Compound, Space group, System, Method, Remark, Result, observed
VNIBr3, P-1, -, LDA, -, ΔE_f -0.78 eV atom⁻¹, -
HfZrTiN3, "P3m1, #156", -, PET-OMat-S (machine-learned potential), -, ΔE_f -1.78 eV atom⁻¹, -
MoNi3, "Pmmm, #47", -, SG4, -, mean atomic volume 11.6 Å3/atom, MoNi3 (Pmmn): volume = 11.90 Å³/atom (diffraction)
Ba2OsBiO6, "R-3, #148", uniaxial [1-100] strain of -1.5%, B3LYP, not the ground state, net spin moment 0.30 Bohr magnetons per atom, -
CrAu4, C2/m, +3% biaxial strain in the (001) plane, PBEsol, -, maximum distance from Cr to its first-shell neighbors 2.919 Å; ε_⊥ (normal to the (001) plane) -3.541 %, -
V3Mo2Pd, "P4/mmm, #123", -, PET-MAD-S 1.6 (machine-learned potential), -, lowest zone-center optical phonon frequency (negative if imaginary) 102.5 1/cm, -
AgIn2NiBiSb, C2, at 4 GPa, r2SCAN, -, lowest zone-center optical phonon frequency (negative if imaginary) 28.41 1/cm, -
TaNbMoPd, "F-43m, #216", -, MACE-MPA-0 (machine-learned potential), -, mean atomic volume 16.6 Å3/atom, -
HgAl2PbBr4, C2/m, on the lattice of HgTl2PbBr4, HISS+SOC, doubtful, calculated E_g (direct) 0.541 eV, -
AlB2P2As, "Imm2, #44", (100) in-plane biaxial strain of +1%, LC-ωPBE, -, calculated E_g (direct) 6.009 eV, -
NbSnSe2, "P-6m2, #187", -, PBEsol+DMFT, -, largest persistent d-electron local moment in the paramagnet 0.073 Bohr magnetons; largest unscreened (instantaneous) d-shell local moment 1.697 Bohr magnetons; ratio of the quasiparticle effective mass to the band mass 1.066, -
Cs4HgP2, R-3m, -, PET-OMAD-S (machine-learned potential), -, "C44 4.49 GPa; Hill-averaged Poisson ratio 0.315; speed of sound (longitudinal, polycrystalline) 2.292 km/s; transverse wave speed c_T in a polycrystalline solid 1.190 km/s; Debye temperature from elastic constants 113.3 K", -
α-cristobalite-like carbon dioxide, -, -, PBEsol, without LO-TO splitting, highest optical phonon frequency at Γ 1246 1/cm, "CO2 (alpha-CO2 (cubic), Pa-3): highest zone-centre phonon = 2344 cm⁻¹ (film, 65 K, infrared transmission spectroscopy)"
Pd5Cu, "P-62m, #189", -, PBEsol, -, basal-plane ρ_e-ph at 300 K 27.78 μΩ-cm; phonon resistivity ρ_ph parallel to c at T = 300 K 34.62 μΩ-cm; electron-phonon coupling strength λ 0.426; mean free path l_e of conduction electrons at 300 K 3.845 nm, -
TiSi2C3, "P6_3mc, #186", -, PET-MAD-S 1.6 (machine-learned potential), -, "C44 78.00 GPa; Hill-averaged Poisson ratio 0.243; speed of sound (longitudinal, polycrystalline) 10.14 km/s; transverse wave speed c_T in a polycrystalline solid 5.907 km/s; Debye temperature from elastic constants 871.5 K", -
CdHg4SeTe4, "R3m, #160", (11-20) in-plane biaxial strain of +1.5%, r2SCAN, -, calculated energy band gap 0.00 eV, -